First-principles data

Formula & Space group & System & Method & Remark & Result & measured \\
\hline
6H-ZnS & P63mc & - & DFT (PBE) & - & static dielectric constant 9.3 & ZnS (phase not stated): static permittivity = 8.7 \\
cubic PtTiSi & F-43m, no. 216 & - & r2SCAN meta-GGA & - & volume 16.9 Å³/atom & - \\
rhombohedral AlLaO3 & - & - & HSEsol & - & calculated band gap 5.47 eV & band gap = 5.6 eV (single crystal, optical measurement) \\
CdMnTi2O6 & R3 & +3.6% shear strain between [11-20] and [0001] & PBE+U & - & net magnetic moment 0.50 μB/atom & - \\
trigonal ordered CuAl0.5Ga0.5O2 & P-3m1, no. 164 & - & DFT (PBEsol) & - & static dielectric constant 10.0 & - \\
Ga7PAs6 & R3m & -2.4% biaxial strain in the (0001) plane & PET-MAD-S 1.6 (machine-learned potential) & - & volume 21.6 Å³/atom & - \\
hexagonal ordered W0.5Mo0.5S2 & P-6m2, no. 187 & [1-100] axis strained uniaxially by -2% & GFN1-xTB (tight binding) & doubtful: it relaxed to a cell whose proportions differ from the given one's by over 8% & volume 17.1 Å³/atom & - \\
hexagonal Ti2NBr & P-6m2, no. 187 & - & DFT (PBE) & - & volume 13.8 Å³/atom & - \\